r2SCAN meta-GGA predicts that Al2ZnW [I-4m2, tetragonal] has a volume per atom of 14.5 Å^3/atom.
In experiments on TaSe2 (P63/mmc), the volume is 21.67 Å³/atom (diffraction). GGA-PBEsol gives TaSe2 [P21/c, monoclinic] a volume per atom of 21.9 Å^3/atom.
PET-MAD-S 1.6 (machine-learned potential) predicts that Li3RbS2 [C2/m, monoclinic] (under biaxial strain of +2.25% in the (100) plane) has a volume per atom of 21.4 Å^3/atom.
r2SCAN meta-GGA predicts that YLuH2O2S2 [Pm] (+2.4% biaxial strain in the (001) plane) has a volume per atom of 15.5 Å^3/atom.
GGA-PBEsol predicts that Ag3CuTi4Zr4 [Cm, monoclinic] (under biaxial strain of +1.5% in the (010) plane) has a volume per atom of 18.3 Å^3/atom.
r2SCAN meta-GGA gives ScAu5S4 [P-1, triclinic] a volume per atom of 21.1 Å^3/atom.
r2SCAN+SOC predicts that AlIn5P4Sb2 [P3m1, trigonal] has a volume per atom of 27.7 Å^3/atom.
r2SCAN+D3(BJ) gives Ga2SeS [R3m] a volume per atom of 22.9 Å^3/atom.
In the lab, unstrained TeO2 (P41212) shows a volume of 14.70 Å³/atom (diffraction). HSE06 hybrid DFT gives α-TeO2 [P41212, tetragonal] (+2% [001] uniaxial strain) a volume per atom of 15.4 Å^3/atom.
GGA-PBEsol gives AlCo2Ta2As [Pmm2, orthorhombic] a volume per atom of 15.2 Å^3/atom.
GGA-PBEsol predicts that Pb3Zn2Te5 [R-3m] has a volume per atom of 28.8 Å^3/atom.
GGA-PBEsol predicts that Zn5S2SeTe2 [C2/m, monoclinic] has a volume per atom of 19.3 Å^3/atom.